* Bi2O2Se (bismuth oxyselenide) in I4/mmm, -4.5% uniaxial strain parallel to [001]: DFT (PBEsol) theoretical VBM–CBM gap 0.21 eV
* fcc iridium in Fm-3m: DFT (PBEsol) elastic stiffness coefficient c44 283.7 GPa, ν_VRH 0.241, longitudinal sound velocity vl (polycrystalline) 5.593 km s⁻¹, transverse elastic wave velocity in the polycrystal 3.268 km s⁻¹, Debye temperature from elastic constants 447.2 K; vs observed: C44 256 GPa (fcc, 298 K), Poisson's ratio 0.26, longitudinal speed of sound 5.444 km/s (298 K, quasi-isotropic), transverse speed of sound 3042 m/s (polycrystal, 293 K), Debye temperature 425 K (A1)
* ZrGeO4 (zirconium orthogermanate) in P4/nbm: r2SCAN meta-GGA (remark: doubtful) harmonic average of the effective mass of holes over crystal directions 2.219 mₑ
* InGaSe3 in R-3: BLYP atomic volume 26.9 A^3/atom
* SrCaAl4Si4 in P2/m, biaxially strained by -3% in the (001) plane, cell otherwise fixed: RPBE theoretical VBM–CBM gap 0.00 eV
* Ge3Sn2SiN8 in Pm: PET-OMat-S (machine-learned potential) lowest optical-branch frequency at the BZ center (negative for an imaginary mode) 83.53 cm^-1
* ZrTi2Nb2N5 in R3m: r2SCAN meta-GGA (remark: doubtful: the k-mesh, or the interpolation on it, may be too coarse) near-Fermi-level density of states (DOS, window half-width ≈ 0.2 eV) 0.430 states/eV per atom
* Ti2IrPtSi4 in Pm: DFT (PBE) cell parameter a 4.677 Å, unit-cell parameter b 3.849 Å, c lattice constant 6.506 Å, mass per unit volume 8.443 g/cc, average nearest-neighbor distance 2.410 Å, conventional unit-cell parameter β 91.15 °
* RhCo3 in P-6m2: DFT (PBE) atomic volume 11.9 A^3/atom
* Pb2Si6C5Ge3 in P3m1: rev-vdW-DF2 theoretical VBM–CBM gap 0.00 eV
* Mg4HfSnO8 in P2/m: HSE06 hybrid DFT theoretical VBM–CBM gap 5.24 eV
* NbVN2 in Pmmn: DFT (PBEsol) atomic volume 9.4 A^3/atom